Simulation summary

Crystal, Space group, System, Functional, Remark, Result, expt.
iron monoboride (FeB), Cmcm, +1.5% uniaxial deformation along [010], GGA-PBEsol, doubtful, a-axis length 2.831 Å, "FeB (Cmcm): a = 2.951, b = 7.564, c = 2.953 Å (powder, X-ray diffraction, on the paper's own axes)"
InGa5Al2As8, C2, at 3 GPa, HSE06, -, a-axis length 8.009 Å; b lattice parameter 11.31 Å; unit-cell parameter c 8.011 Å; ρ 5.110 g/cm³; nearest-neighbor distance averaged over all atoms 2.435 Å; shortest center-to-vertex distance in the Ga coordination polyhedron 2.406 Å, -
FePdS2, P-6m2, -, GGA-PBEsol, -, a-axis length 3.055 Å; ρ 6.397 g/cm³; nearest-neighbor distance averaged over all atoms 2.242 Å; longest S–neighbour distance in the first coordination sphere 2.261 Å, -
SrPt4As6, C2/c, -, r²SCAN, -, a-axis length 8.639 Å; b lattice parameter 8.376 Å; unit-cell parameter c 12.04 Å; ρ 10.04 g/cm³; nearest-neighbor distance averaged over all atoms 2.497 Å; conventional unit-cell parameter β 90.89 deg, "a = 8.582 Å (X-ray diffraction, on the paper's own axes)"